Simulation summary

SrSi₄O₉ [P321] | HSE06 | theoretical least direct gap 6.62 eV
Ta₂Mo₂O₁₁ [R3̄m] | HSE06 | theoretical least direct gap 4.06 eV | theoretical band gap with spin-orbit coupling 3.94 eV
Sc₃InO₆ [Ia3̄] | HSE06 | theoretical least direct gap 4.77 eV | theoretical band gap with spin-orbit coupling 4.67 eV
LiSrAlN₂ [P2₁/c] | HSE06 | theoretical least direct gap 3.54 eV | theoretical band gap with spin-orbit coupling 3.47 eV
LiSrCuGeSe₄ [I4̄] | HSEsol | theoretical least direct gap 1.53 eV | theoretical band gap with spin-orbit coupling 1.53 eV | density 4.89 g/cm³ | energy above competing phases 18 meV/atom
Na₂B₅C₂N₃ [C222₁] | HSE06 | theoretical least direct gap 2.18 eV
KScTe₂ [R3̄m] | HSE06 | theoretical least direct gap 2.24 eV | theoretical band gap with spin-orbit coupling 1.23 eV
Ba₃Ir₂O₉ [P6₃/mmc] | HSE06 | theoretical least direct gap 2.25 eV
Li₄CdGe₂Te₃S₄ [C2] | HSE06 | theoretical least direct gap 2.86 eV | theoretical band gap with spin-orbit coupling 2.64 eV
Hg₆Ga₂Se₉ [P4̄n2] | HSE06 | theoretical least direct gap 0.81 eV | theoretical band gap with spin-orbit coupling 0.71 eV | density 7.09 g/cm³ | energy above competing phases 11 meV/atom
Zn2Mo3O8 [P63mc] | HSE06 | theoretical least direct gap 2.92 eV | theoretical band gap with spin-orbit coupling 2.91 eV; vs expt.: smallest direct gap 1.9 eV (single crystal, photoelectrochemical photocurrent spectrum), band gap 1.9 eV
Ca₅Bi₂Se₂ [C2/m] | HSE06 | theoretical least direct gap 0.47 eV | theoretical band gap with spin-orbit coupling 0.15 eV
Ga₂Ti₂O₇ [P2₁/c] | HSE06 | theoretical least direct gap 5.07 eV | theoretical band gap with spin-orbit coupling 5.03 eV
LaCuO3 [Pm-3m] | HSE06 | theoretical least direct gap 2.30 eV | density 7.39 g/cm³ | energy above competing phases 101 meV/atom
CrSnF7 [C2221] | HSE06 | theoretical least direct gap 5.50 eV
clinoenstatite-type MgGeO₃ | HSE06 | theoretical least direct gap 4.78 eV | theoretical band gap with spin-orbit coupling 4.64 eV | density 4.40 g/cm³ | energy above competing phases -15 meV/atom; vs expt.: MgGeO3 (Pbca): optical gap 5.68 eV (polycrystal, 295 K, diffuse reflectance); MgGeO3 (ilmenite, R-3): density 4.97 g/cm³